{"formula": "HfZrSnGeO8", "sg": "I-4", "xc": "DFT-PBEsol", "mean electron effective mass [electron masses]": 0.53}
{"formula": "rhombohedral PbTiO3", "sg": "No. 155", "xc": "revPBE", "volume [Å³ per atom]": 14.3, "experiment": "PbTiO3 (P4mm): volume = 12.68 Å³/atom (298 K, diffraction)"}